Simulation summary

SnGe [P6₃mc]
functional: DFT-PBEsol
volume: 29 Å³ per atom

CsHgBr₃ [Amm2], P = 0.5 GPa
functional: DFT-PBE
volume: 36 Å³ per atom
observed: CsHgBr3 (P32) at ambient pressure: volume = 37.04 Å³/atom (296 K, diffraction)

MgRuO₃ [R-3]
functional: rev-vdW-DF2
remark: doubtful: the average over energy may be far from the value at the Fermi level itself, and can even change the other way
density of states within about 0.2 eV of the Fermi level: 0.727 states/eV per atom

MgPbAl₄O₈ [F-43m]
functional: DFT-PBEsol
bulk modulus: 171 GPa

Li2Be2CTe [P4mm], at 5 GPa
functional: PET-OMat-S (machine-learned potential)
volume: 12 Å³ per atom

Mg₂ZnO₃ [I4/mmm], biaxially strained by -0.8% in the (001) plane
functional: DFT-PBEsol
lattice constant a: 2.972 Å
lattice constant c: 12.76 Å
density: 4.774 g/cm³
mean distance to the nearest neighbour: 2.102 Å
shortest distance from Mg to its first shell of neighbours: 2.102 Å
longest distance from Mg to its first shell of neighbours: 2.119 Å

In₂GaAlO₆ [P-6m2], biaxially strained by -2.25% in the (0001) plane
functional: HSE06@PBE
theoretical band gap: 3.7 eV

Sn₂CGe [P-4m2], P = 6 GPa
functional: revPBE
density of states within about 0.2 eV of the Fermi level: 0.145 states/eV per atom

VNbS4 [Cmmm], +3% biaxial strain in the (001) plane
functional: DFT (LDA)
net moment: 0.1 μB per atom

In₂AlP₃ [P-3m1], P-3m1 configuration, 17% heteroatomic pairs
functional: PET-OMAD-S (machine-learned potential)
energy of formation: -0.1 eV per atom

Mg₃CdZn₄O₈ [Pm], -1% uniaxial deformation along [001]
functional: DFT-PBEsol
mean electron mass: 0.20 electron masses

Sc₂H₃P₃O₉ [P6₃/m], biaxially strained by -0.75% in the (0001) plane
functional: DFT (LDA)
theoretical smallest direct gap: 4.558 eV

RuAl2 [I4/mmm], -0.5% uniaxial strain along [100]
functional: MACE-MPA-0 (machine-learned potential)
lowest optical phonon at the zone centre (negative if imaginary): 229.4 cm⁻¹

Sc₂BiAlO₆ [R3], -1% uniaxial deformation along [0001]
functional: revPBE
theoretical band gap: 2.5 eV

MgAl₂ZrO₆ [R32], P = 3 GPa
functional: PET-OMat-S (machine-learned potential)
volume: 10 Å³ per atom

Nb₈N₅ [Cmmm]
functional: PET-OMat-S (machine-learned potential)
volume: 13 Å³ per atom

Sn5SSe4 [R-3m], -1% biaxial strain in the (0001) plane
functional: DFT-PBEsol
volume: 26 Å³ per atom

Sc4C3 [R-3m]
functional: PET-OMat-S (machine-learned potential)
energy of formation: -0.4 eV per atom

SnGePCl, freestanding sheet, isotropic in-plane strain of +2.25%
functional: DFT-PBE
remark: doubtful
hole mass (harmonic mean over directions): 0.395 m_e

AlNbO4 [Pnc2]
functional: DFT-r2SCAN
remark: without LO-TO splitting
top optical phonon: 883 cm⁻¹

Si₅Ge₃ [P-43m], P = 1 GPa
functional: GFN1-xTB (tight binding)
volume: 23 Å³ per atom

SnAl₂HfO₆ [P4/mmm], P = 6 GPa
functional: DFT-PBE
lattice constant a: 3.675 Å
lattice constant c: 7.434 Å
density: 7.396 g/cm³
mean distance to the nearest neighbour: 1.981 Å
shortest distance from Al to its first shell of neighbours: 1.826 Å
longest distance from Al to its first shell of neighbours: 1.891 Å

Ti3Mo3Co7 [R3m]
functional: r2SCAN+rVV10
energy of formation: 0.0 eV per atom

TiAl [P-6m2]
functional: EAM (force field)
lowest optical phonon at the zone centre (negative if imaginary): 183.3 cm⁻¹

InBN2 [R3m]
functional: DFT-PBEsol
remark: doubtful: it includes the strain energy of another functional's geometry
energy of formation: 0.0 eV per atom

Mo₆PtAl [Pm-3], +2.25% uniaxial deformation along [111]
functional: DFT-PBEsol
density of states within about 0.2 eV of the Fermi level: 0.542 states/eV per atom
energy relative to the unstrained cell: 6.007 meV/atom
uniaxial stress, positive in tension: 5.828 GPa

CaCo₂PAs [I4mm]
functional: MACE-MPA-0 (machine-learned potential)
remark: doubtful: it relaxed to a cell whose proportions differ from the given one's by over 8%
elastic constant C44: 29.30 GPa
Poisson's ratio (Hill average): 0.299
longitudinal speed of sound in a polycrystal: 4.216 km/s
transverse speed of sound in a polycrystal: 2.258 km/s
elastic Debye temperature: 297.7 K

NbGaBi [Cc]
functional: SCAN
remark: doubtful: it includes the strain energy of another functional's geometry
energy of formation: 0.0 eV per atom

Ba₂ZrTiO₆ [Fm-3m]
functional: SevenNet-0+D3(BJ) (machine-learned potential)
volume: 14 Å³ per atom

Tm₂Mn₂Ge₃Si [Immm]
functional: DFT-PBE
volume: 18 Å³ per atom

CdZnSSe [Pmm2]
functional: DFT-PBEsol
volume: 23 Å³ per atom

Mo₂S₃Se [P3m1], -1.5% uniaxial deformation along [1-100]
functional: DFT (LDA)
remark: doubtful: it includes the strain energy of another functional's geometry
energy relative to the unstrained cell: -0.282 meV/atom